Calculated properties

Compound	Symmetry	Case	Theory	Result	measured
ThPtSi	I41md	(110) surface	r2SCAN	work function Φ 3.66 eV	-
PbSc4Hf2O12	P-1	neutral missing O atom	r2SCAN	total magnetic moment difference (cell with one vacancy minus perfect cell) 0.00 μB	-
rutile GeO2	-	start: HSE06	G0W0 from HSE06 with spin-orbit coupling	calculated band-gap energy 4.83 eV	band gap 4.68 eV (rutile, 10 K, optical absorption)
Ti8SnSi15O48	P1	-	r2SCAN	ρ 3.29 g/cm³; signed distance to the hull of all other phases (positive above) 47 meV/atom; cohesive energy 6.46 eV/atom	-